Computed values

NdAlGe (space group #109); optB88-vdW; E_form -0.7 eV atom⁻¹
γ-cesium lead triiodide (space group #62); B3LYP; cell parameter a 9.234 Å; b lattice parameter 12.809 Å; cell parameter along the c axis 8.910 Å [measured: a = 10.45, b = 4.796, c = 17.76 Å (295 K, diffraction, on the paper's own axes)]
rock-salt holmium mononitride, geometry optimized with r2SCAN; HISS (remark: 4f levels left out); calculated min. direct gap 1.90 eV [measured: HoN (Fm-3m): smallest direct gap = 1.48 eV (film, optical spectroscopy)]
NaCl-type lanthanum phosphide, geometry optimized with r2SCAN; G0W0 from HSE06; calculated min. direct gap 0.59 eV
indium(III) hydroxide (In(OH)3) (space group #148); HSE06 hybrid DFT; E_form -1.3 eV atom⁻¹ [measured: In(OH)3 (Im-3): formation enthalpy = -895 kJ/mol, or -1.33 eV/atom (298 K)]
ErPt2 (space group #227); rev-vdW-DF2; mean atomic volume 18 Å³/atom [measured: volume = 18.11 Å³/atom (diffraction)]
post-perovskite calcium iridate; r2SCAN+D3; B0 185 GPa [measured: bulk modulus = 180.2 GPa (powder, in situ x-ray diffraction under pressure)]
CaSi2B2O8 (space group #62); revPBE+D3; calculated VBM–CBM gap 6.0 eV
indium(III) arsenide (InAs); optB86b-vdW; B0 52 GPa [measured: bulk modulus = 57.9 GPa (from measured elastic constants)]
wurtzite AlN (space group P63mc), on the r2SCAN structure; HSE06 hybrid DFT; calculated VBM–CBM gap 5.6 eV [measured: band gap = 6.0 eV (direct)]
orthorhombic heptachromium tricarbide; r2SCAN meta-GGA; mean atomic volume 9 Å³/atom [measured: volume = 9.63 Å³/atom (diffraction)]
GdScS3 (space group #62); r2SCAN meta-GGA (remark: in its own antiferromagnetic order); magnetic moment per atom 0.0 Bohr magnetons per atom